Crystal  Space group  System  measured  Theory  Result
tetragonal Mn2Sb  P4/nmm  -0.8% biaxial strain in the (001) plane  unstrained Mn2Sb (P4/nmm): volume = 18.17 Å³/atom (diffraction)  SevenNet-l3i5 (machine-learned potential)  V/N 16 Å3/atom
NbVO5  Cm  biaxial ε_∥ = +3%, (001) plane  -  rev-vdW-DF2  harmonic average of the effective mass of holes over crystal directions 2.305 m₀
ScAlN2  C2/m  -0.8% biaxial strain in the (010) plane  -  vdW-DF-cx  harmonic average of the effective mass of holes over crystal directions 0.427 m₀
fluorite cadmium difluoride  Fm-3m  -  smallest direct gap = 8.4 eV  PBEsol+D3(BJ)  calculated smallest valence-to-conduction band gap at the same k-point 3.470 eV